We ran PBEsol on AlFe<sub>2</sub>Si (#123) ((100) biaxial strain, ε = -1.2%) (remark: without LO-TO splitting) and found that its top zone-centre optical mode is 405 cm^-1.
When CZTS (Cu<sub>2</sub>ZnSnS<sub>4</sub>) (#82) (-1.5% axial strain in the [001] direction) is calculated with r2SCAN (remark: without LO-TO splitting), the top zone-centre optical mode is 345 cm^-1. As measured, unstrained Cu2ZnSnS4 (I-4) has a highest zone-centre phonon of 352 cm⁻¹ (single crystal, polarised Raman scattering).
When CsIrTe<sub>2</sub> (#164) is calculated with optB86b-vdW (remark: without LO-TO splitting), the top zone-centre optical mode is 174 cm^-1.
When InSbSeTe<sub>2</sub> (#12) is calculated with MACE-MPA-0+D3(BJ) (machine-learned potential) (remark: without LO-TO splitting), the top zone-centre optical mode is 169 cm^-1.
When SiGe3O8 (P-4) (-2.4% biaxial strain in the (001) plane) is calculated with MACE-MPA-0 (machine-learned potential) (remark: without LO-TO splitting), the top zone-centre optical mode is 989 cm^-1.
We ran r2SCAN on AlGaS<sub>3</sub> (#9) (+1.5% axial strain in the [001] direction) (remark: without LO-TO splitting) and found that its top zone-centre optical mode is 501 cm^-1.
We ran r2SCAN on SrO (P63/mmc) (started as wurtzite) (remark: without LO-TO splitting) and found that its top zone-centre optical mode is 323 cm^-1. Experiment gives SrO (Fm-3m) a highest zone-centre phonon of 227 cm⁻¹ (infrared dielectric response).
When BeZn2Se3 (P3m1) is calculated with PBEsol (remark: without LO-TO splitting), the top zone-centre optical mode is 519 cm^-1. When BeZn2Se3 (alloy, F-43m) is measured, the highest zone-centre phonon is 466 cm⁻¹ (Raman backscattering).
We ran LDA on C<sub>2</sub>GePb<sub>5</sub> (#156) (remark: without LO-TO splitting) and found that its top zone-centre optical mode is 672 cm^-1.
We ran PET-OMat-S (machine-learned potential) on SrRhNiGa2 (I-4m2) (remark: without LO-TO splitting) and found that its top zone-centre optical mode is 248 cm^-1.
When Al<sub>2</sub>HfN<sub>2</sub> (#166) is calculated with rVV10 (remark: without LO-TO splitting), the top zone-centre optical mode is 476 cm^-1.
We ran HSE06 on InPd<sub>2</sub> (#160) (remark: without LO-TO splitting) and found that its top zone-centre optical mode is 206 cm^-1.
We ran PBEsol on BaPo<sub>3</sub>SSr<sub>5</sub>Te<sub>2</sub> (#8) (remark: without LO-TO splitting) and found that its top zone-centre optical mode is 165 cm^-1.
When C15 LaCo2 (Fd-3m) is calculated with PBEsol (remark: without LO-TO splitting), the top zone-centre optical mode is 222 cm^-1.
When GdRhH6 (R-3m) is calculated with PBEsol (remark: without LO-TO splitting), the top zone-centre optical mode is 1979 cm^-1.
We ran WC on Ag<sub>2</sub>MgSnTe<sub>4</sub> (#82) (remark: without LO-TO splitting) and found that its top zone-centre optical mode is 256 cm^-1.
When Pb<sub>2</sub>Pt (#225) (at the lattice parameters of PtIn<sub>2</sub>) is calculated with LDA (remark: without LO-TO splitting), the top zone-centre optical mode is 154 cm^-1.
We ran r2SCAN on Al<sub>2</sub>As<sub>3</sub>B (#156) (+1% axial strain in the [0001] direction) (remark: without LO-TO splitting) and found that its top zone-centre optical mode is 626 cm^-1.
We ran rVV10 on Ti3Sn2S5Se5 (P3m1) (at 8 GPa) (remark: without LO-TO splitting) and found that its top zone-centre optical mode is 358 cm^-1.
We ran PBEsol on Nb<sub>2</sub>PtTi (#131) (remark: without LO-TO splitting) and found that its top zone-centre optical mode is 338 cm^-1.
When Co<sub>4</sub>HfNbSi<sub>4</sub> (#65) (+2.4% axial strain in the [100] direction) is calculated with r2SCAN (remark: without LO-TO splitting), the top zone-centre optical mode is 544 cm^-1.
When potassium iodate (KIO<sub>3</sub>) (#31) is calculated with PBE0-1/3+SOC (remark: without LO-TO splitting), the top zone-centre optical mode is 855 cm^-1.
When B<sub>2</sub>NSb (#160) is calculated with PET-OMat-S (machine-learned potential) (remark: without LO-TO splitting), the top zone-centre optical mode is 1078 cm^-1.
We ran HSE06+D3(BJ) on LiS<sub>8</sub> (#12) (remark: without LO-TO splitting) and found that its top zone-centre optical mode is 741 cm^-1.
We ran r2SCAN on dimagnesium carbide (Mg<sub>2</sub>C) (#225) (remark: without LO-TO splitting) and found that its top zone-centre optical mode is 415 cm^-1.
When Sn3Si7 (I-4m2) (-1.5% uniaxial strain along [110]) is calculated with r2SCAN (remark: without LO-TO splitting), the top zone-centre optical mode is 470 cm^-1.
When L10 AuCu (P4/mmm) is calculated with AM05 (remark: without LO-TO splitting), the top zone-centre optical mode is 204 cm^-1.
We ran r2SCAN on AgAuSb<sub>4</sub> (#10) (remark: without LO-TO splitting) and found that its top zone-centre optical mode is 131 cm^-1.
When CoNb<sub>2</sub>Ti (#44) (at the lattice parameters of TiMo<sub>2</sub>Co) is calculated with PBEsol (remark: without LO-TO splitting), the top zone-centre optical mode is 320 cm^-1.
We ran r2SCAN on C<sub>3</sub>In<sub>2</sub>N<sub>6</sub> (#12) (-1.5% axial strain in the [100] direction) (remark: without LO-TO splitting) and found that its top zone-centre optical mode is 2130 cm^-1.
We ran HSE03 on PdNi2AgSn2 (Cmmm) (remark: without LO-TO splitting) and found that its top zone-centre optical mode is 244 cm^-1.
We ran sX-LDA on lead tetrachloride (PbCl<sub>4</sub>) (#121) (under 1.5 GPa) (remark: without LO-TO splitting) and found that its top zone-centre optical mode is 355 cm^-1.